Calculated properties

We ran HSE06 hybrid DFT on BiIn7Ga16N24 in Pm and found that its calculated energy band gap is 1.26 eV.
We ran DFT-LDA on HoErOsB6 in Pbam (remark: 4f levels left out) and found that its calculated energy band gap is 0.00 eV.
When HfZr2Sb2N2 in R-3m is calculated with r2SCAN meta-GGA, the calculated energy band gap is 0.00 eV.
When LiNiVO4 in Imma is calculated with HSE06 hybrid DFT, the calculated energy band gap is 4.02 eV.
When K2PtSiTe4 in I4/mcm (start: r²SCAN) is calculated with GW (G₀W₀@r2SCAN), the calculated energy band gap is 2.13 eV.
We ran r2SCAN meta-GGA on Mg5PtV12O36 in P-1 and found that its calculated energy band gap is 1.19 eV.
We ran HSE06 hybrid DFT on Pb3HfO8 in P2 and found that its calculated energy band gap is 1.73 eV.
When NaLi4Mg4Zn5BeAl5Te20 in P1 is calculated with HSE06 hybrid DFT, the calculated energy band gap is 2.77 eV.
When TlIn(BO3)2 in R-3 is calculated with DD-r2SCANH with spin-orbit coupling, the calculated energy band gap is 4.44 eV.
When Al2Si34C35O in Pmm2 is calculated with HSE06 hybrid DFT, the calculated energy band gap is 2.10 eV.
Experimentally, Sr3SiO (Pnma) has an optical gap of 0.84 eV (from a Tauc plot for a direct gap, at room temperature, by diffuse reflectance, on a pressed powder). We ran an optimally tuned hybrid with spin-orbit coupling on orthorhombic inverse perovskite Sr3SiO and found that its calculated energy band gap is 0.72 eV.
When ordered ZnTe0.8Se0.2 in I-4 is calculated with HSE06 hybrid DFT, the calculated energy band gap is 2.21 eV.
We ran DD-r2SCANH with spin-orbit coupling on LuHf2ZrN5 in Cmc21 and found that its calculated energy band gap is 1.21 eV.
Measurements on SiO2 (phase not stated) find a band gap of 8.6 eV. We ran HSE06 hybrid DFT on silicon(IV) oxide (SiO2) in I-42d and found that its calculated energy band gap is 7.86 eV.
We ran HSE06 hybrid DFT on CaAl2Te4 in I422 and found that its calculated energy band gap is 2.06 eV.
When Sr4MgZnPt6F36 in P1 is calculated with r2SCAN0, the calculated energy band gap is 5.51 eV.
When Sr4Ga6O12(O2) in R3m is calculated with HSE06 hybrid DFT, the calculated energy band gap is 4.10 eV.
We ran HSE06 hybrid DFT on praseodymium orthogallate (PrGaO3) in R-3c (remark: 4f levels left out) and found that its calculated energy band gap is 5.62 eV.
We ran r2SCAN+rVV10 on Zn2In2GaAs3Te2 in P1 and found that its calculated energy band gap is 0.84 eV.
We ran r2SCAN meta-GGA on CaTi2Nb4N10 in Cm and found that its calculated energy band gap is 0.94 eV.
When AgAu3Sc4O8 in P2/m is calculated with G0W0 with spin-orbit coupling, the calculated energy band gap is 3.31 eV.
We ran r2SCAN meta-GGA on Ba2Y3Si2O9(BO3) in P21/m and found that its calculated energy band gap is 4.47 eV.
When KNaCaNbAs3 in Pnma is calculated with r2SCAN meta-GGA, the calculated energy band gap is 0.89 eV.
When KNaBaO2 in P21/m is calculated with HSE06 hybrid DFT, the calculated energy band gap is 4.09 eV.
We ran r2SCAN+rVV10 on ordered CoSb0.5As0.5 in P-6m2 and found that its calculated energy band gap is 0.00 eV.
We ran DFT-LDA on LaRu3Rh3As4 in P-6m2 and found that its calculated energy band gap is 0.00 eV.
When RhTaO4 in Cmm2 is calculated with HSE06 hybrid DFT, the calculated energy band gap is 1.77 eV.
We ran HSE06 hybrid DFT on TlCrGeSeS3 in P21/m and found that its calculated energy band gap is 1.36 eV.
When MnTaO2N in Cc is calculated with r2SCAN+rVV10, the calculated energy band gap is 1.58 eV.
We ran HSE06 hybrid DFT on Mg7MnInGa7Al8O32 in P1 and found that its calculated energy band gap is 2.79 eV.
Measurements on Nb2O5 (amorphous) find a band gap of 3.4 eV. We ran HSE06 hybrid DFT on diniobium pentoxide (Nb2O5) in I-4 and found that its calculated energy band gap is 3.69 eV.
When AgBe2GaTe4 in I-42m is calculated with HSE06+D3, the calculated energy band gap is 1.66 eV.